Calculated properties

DFT (PBEsol) run on monoclinic Zr₂In (space group C2/m, monoclinic) finished: electronic DOS in a window of about ±0.2 eV centered on the Fermi energy = 0.704 states/eV per atom, G_VRH = 27.60 GPa, Hill Young's modulus EH = 75.77 GPa, Voigt-Reuss-Hill Poisson ratio ν_VRH = 0.373, longitudinal sound speed in the polycrystalline material = 4.254 km/s, S-wave velocity of the polycrystalline material = 1.916 km/s
AM05 run on Mg2SiO4 (space group Fd-3m) finished: volume = 9.4 Å³/atom [observed: volume = 9.36 Å³/atom (diffraction)]
SCAN+rVV10 run on monoclinic Ag₅CuAu (space group P2/m, monoclinic) (remark: doubtful: it includes the strain energy of another functional's geometry) finished: formation energy per atom = -0.01 eV/atom
DFT (PBEsol) run on cubic Gd₂Sn₂O₇ (space group Fd-3m, cubic), substitutional Zr impurity at the Gd site, 1 of 8 replaced finished: theoretical widest band gap in the vicinity of the Fermi level = 2.665 eV, theoretical energy gap between occupied and unoccupied states = 0.000 eV [observed: undoped Gd2Sn2O7 (Fd-3m): band gap = 4.9 eV (experimental value quoted from Pei et al.)]
r2SCAN meta-GGA run on trigonal NbMoSi (space group P31m, trigonal), substitutional Sb impurity at the Si site (9-fold site), 1 of 9 replaced finished: electronic DOS in a window of about ±0.4 eV centered on the Fermi energy = 0.372 states/eV per atom
SOGGA run on orthorhombic Rb₄Zn₂PbSn (space group Amm2, orthorhombic), neutral antisite Sn on the Pb sublattice, relative to the pure elements, supercell of 32 atoms (remark: doubtful: it includes the strain energy of another functional's geometry) finished: ΔEf = -0.30 eV
HSE12s run on tetragonal Sr₂Pt₄AlGe₃ (space group P-4m2, tetragonal), neutral vacant Pt site (site 1 of 3), 30-atom supercell finished: electronic DOS in a window of about ±0.4 eV centered on the Fermi energy = 0.417 states/eV per atom
SCAN+rVV10 run on tetragonal NpOSe (space group P4/nmm, tetragonal), neutral vacant O site, 24-atom supercell finished: electronic DOS in a window of about ±0.4 eV centered on the Fermi energy = 1.887 states/eV per atom, near-EF spin polarization = 99.94 %, total magnetization of the cell = 26 μ_B, largest atomic spin magnetic moment = 3.529 μ_B
PET-OMAD-S (machine-learned potential) run on tetragonal Mg₂PdSn₂ (space group I4₁/amd, tetragonal) finished: formation energy per atom = -0.43 eV/atom
DFT-LDA run on orthorhombic MnFeB₂ (space group Amm2, orthorhombic) finished: magnetic moment = 0.94 μ_B/atom [observed: MnFeB2 (alloy, Pnma): saturation moment per atom = 0.6816 μB (magnetometry)]
r2SCAN meta-GGA run on orthorhombic Fe₅CoPt₄ (space group Pmmm, orthorhombic) finished: volume = 13.5 Å³/atom
r²SCANh run on triclinic Ag₄AlGa₃Se₈ (space group P1, triclinic) (remark: doubtful: it includes the strain energy of another functional's geometry) finished: mixing energy relative to AgAlSe₂ and AgGaSe₂ in the Pna21 structure = 0.530 meV atom⁻¹
DFT (PBEsol) run on B3NPAs (space group Cm) finished: K0 = 175 GPa
HSE06 hybrid DFT run on Zr3Ta4C7 (space group P-1), neutral Zr vacancy (site 2 of 2), 42-atom cell finished: electronic DOS in a window of about ±0.4 eV centered on the Fermi energy = 0.216 states/eV per atom
r2SCAN meta-GGA run on monoclinic CsLiCdO₂ (space group C2/m, monoclinic), neutral interstitial H atom, 30-atom supercell (remark: doubtful) finished: total magnetization of the cell = 0.185 μ_B, largest atomic spin magnetic moment = 0.010 μ_B
WC run on triclinic AgAu₃Cd₂O₈ (space group P-1, triclinic) (remark: doubtful: it includes the strain energy of another functional's geometry) finished: mixing energy relative to Ag₂CdO₄ and Au₂CdO₄ in the I41/a structure = -3.251 meV atom⁻¹